SevenNet-0 (machine-learned potential) run on LaIn₂SiGe [I4mm, No. 107] finished: Hill shear modulus = 6.50 GPa, polycrystalline Young's modulus (Hill) = 18.77 GPa, C11 = 70.63 GPa, C12 = 57.37 GPa, C13 = 42.92 GPa, C33 = 72.45 GPa
DFT (PBE) run on KYS₂ [R3̄m, No. 166] (remark: without LO-TO splitting) finished: highest-frequency Γ mode without LO–TO splitting = 264 cm⁻¹
DFT (PBEsol) run on ZnAl2ZrN4 [Pm] finished: conduction-band effective mass = 0.35 m0
MACE-MPA-0 (machine-learned potential) run on SrEu₃O₄ [Pm3̄m, No. 221], in the BaEu₃O₄ lattice finished: isotropic aggregate V_P = 4.144 km s⁻¹, transverse elastic wave velocity in the polycrystal = 2.576 km s⁻¹, Debye temperature (elastic) = 322.1 K
DFT (PBEsol) run on Ca₃BN₃ [P4/mmm, No. 123] finished: lattice parameter a = 3.519 angstrom, c-axis length = 8.059 angstrom, density = 2.880 g cm⁻³, ⟨d_NN⟩ = 1.893 angstrom; vs measured: a = 3.549, c = 8.214 Å (diffraction)
SevenNet-0 (machine-learned potential) run on K2TaNbO6 [P4/mmm] finished: volume = 13 A^3/atom
HSEsol run on cubic BaTiO₃ finished: calculated lowest direct bandgap = 3.163 eV; vs measured: band gap 3.41 eV (thermal gap from high-temperature equilibrium conductivity (above 600 C), conductivity minimum vs PO2)
Stillinger-Weber (force field) run on MoSSe, 2D sheet finished: average in-plane Young's modulus Y_2D = 96.59 N/m
PW91 run on La₂WTe₆ [R3̄, No. 148], pressure: 1.5 GPa finished: calculated energy gap = 0.0 eV
PW91 run on SnPbGeSi [Pmm2, No. 25], biaxial ε_∥ = -3%, (001) plane finished: N(E) within ~0.4 eV of E_F = 0.101 states/eV per atom
GFN1-xTB (tight binding) run on ordered GaP₀.₂₅As₀.₇₅ [Pc, No. 7], biaxial ε_∥ = +2%, (010) plane finished: volume = 24 A^3/atom
DFT (PBE) run on Al₃As₂P [P3m1, No. 156] finished: heat of formation = -0.5 eV per atom
HSE06@PBE run on MgZnGe₂O₆ [R3, No. 146] finished: calculated energy gap = 4.8 eV
PET-OMat-S (machine-learned potential) run on Mn3PtNi8 [P4/mmm] finished: Hill shear modulus = 91.92 GPa, polycrystalline Young's modulus (Hill) = 233.4 GPa, C11 = 243.4 GPa, C12 = 130.8 GPa, C13 = 133.7 GPa, C33 = 236.6 GPa
revPBE run on Al₃NAs₂ [Imm2, No. 44] finished: volume = 19 A^3/atom
DFT (LDA) run on GeSb2S4, sheet (remark: without LO-TO splitting) finished: highest-frequency Γ mode without LO–TO splitting = 296 cm⁻¹